Q: What does GGA-PBEsol give for LiBiO3 in R3c (on the lattice of LiNbO3) (remark: without LO-TO splitting)?
A: The highest zone-center phonon is 668 cm-1.

Q: What does r2SCAN+rVV10+SOC give for Se in P3121 (at 1.5 GPa) (remark: without LO-TO splitting)?
A: The highest zone-center phonon is 216 cm-1.
When Se (trigonal, P3121) at ambient pressure is measured, the highest zone-centre phonon is 233 cm⁻¹ (vibrational spectroscopy).

Q: What does GGA-PBEsol give for SnCsI2Br perovskite in #123 (remark: without LO-TO splitting)?
A: The highest zone-center phonon is 50 cm-1.

Q: What does PBE+D3(BJ) give for ordered W0.5Mo0.5STe in #187 (+1% uniaxial deformation along [0001], cell otherwise fixed) (remark: without LO-TO splitting)?
A: The highest zone-center phonon is 431 cm-1.

Q: What does PBE+D3 give for InTe in Fm-3m (at 4.5 GPa) (remark: without LO-TO splitting)?
A: The highest zone-center phonon is 106 cm-1.

Q: What does rigid-ion Morse (force field) give for ordered Mg0.2Zn0.8O in #160 (remark: without LO-TO splitting)?
A: The highest zone-center phonon is 697 cm-1.

Task: estimate the PET-OMat-S (machine-learned potential) result for LiCaAlSb2 in Pmmm (remark: without LO-TO splitting).
Answer: highest zone-center phonon 339 cm-1

Task: estimate the PET-OMAD-S (machine-learned potential) result for LiInCl4 in R-3m (at 4 GPa) (remark: without LO-TO splitting).
Answer: highest zone-center phonon 360 cm-1

Q: What does GGA-PBE give for YInAlN3 in P3m1 (remark: without LO-TO splitting)?
A: The highest zone-center phonon is 613 cm-1.

Task: estimate the DFT-LDA result for rock-salt HfC in Fm-3m (remark: without LO-TO splitting).
Answer: highest zone-center phonon 460 cm-1

Task: estimate the MACE-MPA-0 (machine-learned potential) result for NiCoFe in #107 (remark: without LO-TO splitting).
Answer: highest zone-center phonon 223 cm-1

Task: estimate the GGA-PBE result for ordered Ge0.5Sn0.5O2 in #65 (remark: without LO-TO splitting).
Answer: highest zone-center phonon 744 cm-1

Task: estimate the GGA-PBEsol result for FeAsCl in #31 (pressurized to 5 GPa) (remark: without LO-TO splitting).
Answer: highest zone-center phonon 394 cm-1

Task: estimate the Stillinger-Weber (force field) result for a nanosheet of MoSSe (uniaxially strained by +1.2% along a shortest lattice vector) (remark: without LO-TO splitting).
Answer: highest zone-center phonon 490 cm-1

Task: estimate the GGA-PBEsol result for alpha-Si3N4 (remark: without LO-TO splitting).
Answer: highest zone-center phonon 1014 cm-1
When Si3N4 (P31c) is measured, the highest zone-centre phonon is 1034 cm⁻¹ (powder, Raman spectroscopy at room temperature).

Q: What does r2SCAN meta-GGA give for SnSi5Ge6 in #5 (remark: without LO-TO splitting)?
A: The highest zone-center phonon is 409 cm-1.

Q: What does DFT-LDA give for a sheet of GeO (remark: without LO-TO splitting)?
A: The highest zone-center phonon is 686 cm-1.

Task: estimate the CHGNet 0.3.0 (machine-learned potential) result for auricupride (Cu3Au) (under uniaxial strain of +2% in the [001] direction) (remark: without LO-TO splitting).
Answer: highest zone-center phonon 184 cm-1

Q: What does GGA-PBE give for WZrSi in #156 (remark: without LO-TO splitting)?
A: The highest zone-center phonon is 416 cm-1.

Q: What does r2SCAN meta-GGA give for a nanosheet of ordered MoTe1.5S0.5 (biaxial in-plane strain ε = +4.8%) (remark: without LO-TO splitting)?
A: The highest zone-center phonon is 354 cm-1.

Q: What does GGA-PBE give for GeSi5 in #51 (pressurized to 1.5 GPa) (remark: without LO-TO splitting)?
A: The highest zone-center phonon is 501 cm-1.

Q: What does GGA-PBE give for Al2LuScO6 in #121 (remark: without LO-TO splitting)?
A: The highest zone-center phonon is 831 cm-1.

Q: What does GGA-PBE give for TaPb2YO6 in #38 (under uniaxial strain of +1.5% in the [010] direction) (remark: without LO-TO splitting)?
A: The highest zone-center phonon is 772 cm-1.

Q: What does rVV10 give for Al2B2N3Sb in P-6m2 (remark: without LO-TO splitting)?
A: The highest zone-center phonon is 663 cm-1.